We ran HSE on MnGe2O6 (space group Pnnm) and found that its calculated least direct gap is 2.91 eV and its calculated band gap with spin-orbit coupling is 2.91 eV.
When Be3SeS2 (space group Cmc2_1) is calculated with HSE, the calculated least direct gap is 4.40 eV, the calculated band gap with spin-orbit coupling is 4.32 eV, the density is 3.10 g/cm³ and the energy above competing phases is 15 meV/atom.
We ran r²SCAN on potassium lithium beryllium fluoride (K3LiBe2F8) (space group P-3m1) and found that its calculated least direct gap is 8.45 eV.
We ran HSE on yttrium bismuth telluride (YBiTe3) (space group Fddd) and found that its calculated least direct gap is 1.93 eV, its density is 6.18 g/cm³ and its energy above competing phases is 30 meV/atom. In the lab, YBiTe3 (Bi2Te2S type, R-3m) shows a density of 6.78 g/cm³ (directly measured density).
When bismuth zirconium titanium oxide (Bi8Zr3Ti5O28) (space group P1) is calculated with HSE, the calculated least direct gap is 4.03 eV, the calculated band gap with spin-orbit coupling is 3.68 eV, the density is 7.22 g/cm³ and the energy above competing phases is 24 meV/atom.
We ran HSE on alpha-PtO2 (space group P-3m1) and found that its calculated least direct gap is 3.51 eV.
We ran HSE on silver niobate (AgNbO3) (space group R3c) and found that its calculated least direct gap is 3.57 eV. Measurements on AgNbO3 (Pbcm) find an optical gap of 2.8 eV (roughly, at an unstated temperature, by optical absorption, on a polycrystal).
When Sr8Sb4SeS (space group I-4) is calculated with HSE, the calculated least direct gap is 1.70 eV.
We ran HSE on Lu2IBr5 (space group P4322) and found that its calculated least direct gap is 4.41 eV.
When potassium platinum oxide (KPt2O3) (space group R-3m) is calculated with optB86b-vdW, the calculated least direct gap is 0.81 eV.
When CdSnGeAsP (space group P1) is calculated with HSE, the calculated least direct gap is 0.88 eV, the density is 5.65 g/cm³ and the energy above competing phases is 102 meV/atom.
When magnesium niobium oxide (MgNb6O16) (space group P1) is calculated with HSE, the calculated least direct gap is 3.79 eV.